Calculated properties

compound, measured, theory, cell volume per atom [Å³/atom]
α-LiAlO₂, "LiAlO2 (P41212): volume = 10.43 Å³/atom (345 K, diffraction)", r²SCANh, 8